Calculated properties

Q: What does PET-MAD-S 1.6 (machine-learned potential) give for rhombohedral RhPt (R-3m, #166) (biaxially strained by -1.6% in the (0001) plane) (remark: without LO-TO splitting)?
A: The ω_max(Γ) is 229 1/cm.

Task: estimate the GGA-PBE result for tetragonal zirconium oxysulfide (P4/nmm, #129) (biaxially strained by -1.5% in the (001) plane) (remark: without LO-TO splitting).
Answer: ω_max(Γ) 571 1/cm

Measurements on Cu2O (Pn-3m) find a highest zone-centre phonon of 79 meV, or 637 cm⁻¹ (Γ4- (Γ15-) mode).
Q: What does vdW-DF-cx give for Cu2O (Pn-3m) (remark: without LO-TO splitting)?
A: The ω_max(Γ) is 648 1/cm.

Experimentally, unstrained Ge (Fd-3m) has a highest zone-centre phonon of 301 cm⁻¹ (Raman spectroscopy).
Q: What does PW91 give for 4H-germanium (P63/mmc, #194) (biaxially strained by -2% in the (0001) plane) (remark: without LO-TO splitting)?
A: The ω_max(Γ) is 287 1/cm.

Measurements on Te (P3121) find a highest zone-centre phonon of 141 cm⁻¹ (Raman at room temperature).
Q: What does PBE+D3 give for trigonal tellurium (remark: without LO-TO splitting)?
A: The ω_max(Γ) is 127 1/cm.

Experiment gives BiSbO4 (C2/c) a highest zone-centre phonon of 783 cm⁻¹ (powder, Raman).
Q: What does GGA-PBE give for orthorhombic bismuth antimonate (Cmmm, #65) (remark: without LO-TO splitting)?
A: The ω_max(Γ) is 664 1/cm.

Q: What does SevenNet-0 (machine-learned potential) give for trigonal LaTiAl2O6 (P-3m1, #164) (remark: without LO-TO splitting)?
A: The ω_max(Γ) is 678 1/cm.

Q: What does PET-OMat-S (machine-learned potential) give for rhombohedral InAlN2 (R3m, #160) (keeping the InGaN2 lattice) (remark: without LO-TO splitting)?
A: The ω_max(Γ) is 663 1/cm.

Task: estimate the r²SCAN result for orthorhombic LaAu (Cmcm, #63) (biaxially strained by -1% in the (001) plane) (remark: without LO-TO splitting).
Answer: ω_max(Γ) 124 1/cm

Experimentally, NiSi (Pnma) has a highest zone-centre phonon of 398 cm⁻¹ (film, Raman scattering at room temperature).
Task: estimate the GGA-PBE result for B20 NiSi (P213) (remark: without LO-TO splitting).
Answer: ω_max(Γ) 367 1/cm

In experiments on unstrained AgBr (Fm-3m), the highest zone-centre phonon is 79 cm⁻¹ (290 K, far-infrared reflection).
Task: estimate the r²SCAN result for cubic silver bromide (Fm-3m, #225) (keeping the AgCl lattice) (remark: without LO-TO splitting).
Answer: ω_max(Γ) 126 1/cm

Q: What does MACE-MPA-0 (machine-learned potential) give for rhombohedral PtNiCu2 (R3m, #160) (remark: without LO-TO splitting)?
A: The ω_max(Γ) is 251 1/cm.

Task: estimate the CHGNet 0.3.0 (machine-learned potential) result for orthorhombic SnGeO4 (Cmmm, #65) (biaxially strained by -1.5% in the (010) plane) (remark: without LO-TO splitting).
Answer: ω_max(Γ) 742 1/cm

Task: estimate the SevenNet-l3i5 (machine-learned potential) result for tetragonal Cd5S4Te (I4/m, #87) (remark: without LO-TO splitting).
Answer: ω_max(Γ) 251 1/cm

Q: What does GGA-PBE give for NbTaC2 (P4/mmm) (remark: without LO-TO splitting)?
A: The ω_max(Γ) is 603 1/cm.

Experimentally, GaN (P63mc) has a highest zone-centre phonon of 692 cm⁻¹ (300 K, inelastic x-ray scattering).
Task: estimate the MACE-MPA-0 (machine-learned potential) result for wurtzite GaN (P63mc) (remark: without LO-TO splitting).
Answer: ω_max(Γ) 652 1/cm